{"formula": "Ti3VO8", "sg": "#115", "xc": "MACE-MPA-0 (machine-learned potential)", "mean atomic volume [Å³ per atom]": 11.7}
{"formula": "ordered Si0.125Ge0.875", "sg": "#215", "xc": "LDA", "mean atomic volume [Å³ per atom]": 21.5}
{"formula": "TaSnS2Te2", "sg": "#44", "xc": "PBEsol", "mean atomic volume [Å³ per atom]": 28.1}
{"formula": "TiNbO4", "sg": "I-4m2", "case": "-1.2% biaxial strain in the (001) plane", "xc": "MACE-MPA-0 (machine-learned potential)", "mean atomic volume [Å³ per atom]": 12.4}
{"formula": "Sr3Fe2O5", "sg": "#71", "xc": "PBE+U", "mean atomic volume [Å³ per atom]": 15.0}
{"formula": "ordered Ge1.5Si1.5N4", "sg": "#5", "case": "(010)-plane biaxial strain: +2%", "xc": "PET-OMat-S (machine-learned potential)", "mean atomic volume [Å³ per atom]": 10.9}
{"formula": "Mg7SeTe6", "sg": "#166", "case": "(0001)-plane biaxial strain: +1.2%", "xc": "PBE", "mean atomic volume [Å³ per atom]": 26.2}
{"formula": "Fe3Co2Ni", "sg": "#123", "xc": "AM05", "mean atomic volume [Å³ per atom]": 10.9}
{"formula": "TaWN2", "sg": "#44", "xc": "PBE", "mean atomic volume [Å³ per atom]": 10.6}
{"formula": "Pb6SnTe7", "sg": "#148", "xc": "PBEsol", "mean atomic volume [Å³ per atom]": 33.1}
{"formula": "h-BN", "case": "+1% uniaxial deformation along [11-20]", "xc": "LDA", "mean atomic volume [Å³ per atom]": 8.8, "experiment": "unstrained BN (P63/mmc): volume 9.04 Å³/atom (diffraction)"}
{"formula": "SnSeN2S", "sg": "#119", "case": "-1% uniaxial deformation along [110]", "xc": "WC", "mean atomic volume [Å³ per atom]": 16.1}
{"formula": "CuPt-ordered InGaP2", "sg": "R3m", "xc": "GFN1-xTB (tight binding)", "mean atomic volume [Å³ per atom]": 24.1}
{"formula": "high quartz (SiO2)", "case": "-1.5% uniaxial deformation along [1-100]", "xc": "PET-OMAD-S (machine-learned potential)", "mean atomic volume [Å³ per atom]": 13.8, "experiment": "unstrained SiO2 (P6222): volume 13.23 Å³/atom (diffraction)"}
{"formula": "CsRbTeI6", "sg": "#216", "xc": "PBEsol", "mean atomic volume [Å³ per atom]": 43.0}
{"formula": "Ta2O5", "sg": "Pmm2", "case": "+0.5% uniaxial strain along [001]", "xc": "PBEsol", "mean atomic volume [Å³ per atom]": 12.4, "experiment": "unstrained Ta2O5 (Pmmm): volume 12.73 Å³/atom (diffraction)"}
{"formula": "RuCuAl2", "sg": "#38", "case": "(001)-plane biaxial strain: -3%", "xc": "PBEsol", "mean atomic volume [Å³ per atom]": 12.8}
{"formula": "Li2NiZrO4", "sg": "#12", "case": "-2.4% uniaxial deformation along [010]", "xc": "MACE-MPA-0 (machine-learned potential)", "mean atomic volume [Å³ per atom]": 10.2}
{"formula": "Ga2AlN3", "sg": "#156", "case": "(11-20)-plane biaxial strain: +1%", "xc": "PBEsol", "mean atomic volume [Å³ per atom]": 11.2}
{"formula": "HfMoCN", "sg": "#156", "case": "(0001)-plane biaxial strain: +3%", "xc": "PBEsol", "mean atomic volume [Å³ per atom]": 11.2}
{"formula": "CoPd2Si6", "sg": "#71", "xc": "PBEsol", "mean atomic volume [Å³ per atom]": 14.5}
{"formula": "ordered Sn0.25Ge0.75O2", "sg": "#71", "xc": "PBEsol", "mean atomic volume [Å³ per atom]": 10.1}
{"formula": "Al2TaVO8", "sg": "#3", "xc": "PBE", "mean atomic volume [Å³ per atom]": 9.8}
{"formula": "Ga3PAs2", "sg": "#156", "case": "(0001)-plane biaxial strain: +1.5%", "xc": "GFN1-xTB (tight binding)", "mean atomic volume [Å³ per atom]": 24.0}
{"formula": "SnSi2O6", "sg": "#5", "xc": "rigid-ion Morse (force field)", "mean atomic volume [Å³ per atom]": 14.8}
{"formula": "ordered Rb0.5K0.5CaF3", "sg": "#225", "case": "+3% uniaxial deformation along [001]", "xc": "WC", "mean atomic volume [Å³ per atom]": 17.5}
{"formula": "LiMg7", "sg": "#187", "xc": "PET-OMat-S (machine-learned potential)", "mean atomic volume [Å³ per atom]": 22.2}
{"formula": "ordered HgS0.8Se0.2", "sg": "#160", "xc": "Stillinger-Weber (force field)", "mean atomic volume [Å³ per atom]": 25.7}
{"formula": "BiSn", "sg": "#225", "case": "+1% uniaxial deformation along [110]", "xc": "PBE+D3(BJ)", "mean atomic volume [Å³ per atom]": 31.4}
{"formula": "InPO4", "sg": "#62", "xc": "LDA", "mean atomic volume [Å³ per atom]": 12.1, "experiment": "InPO4 (Cmcm): volume 11.75 Å³/atom (diffraction)"}
{"formula": "PdPtSi", "sg": "#189", "xc": "LDA", "mean atomic volume [Å³ per atom]": 13.9}
{"formula": "Fe4CoPdNi2", "sg": "#38", "case": "(001)-plane biaxial strain: +3%", "xc": "PET-OMat-S (machine-learned potential)", "mean atomic volume [Å³ per atom]": 12.4}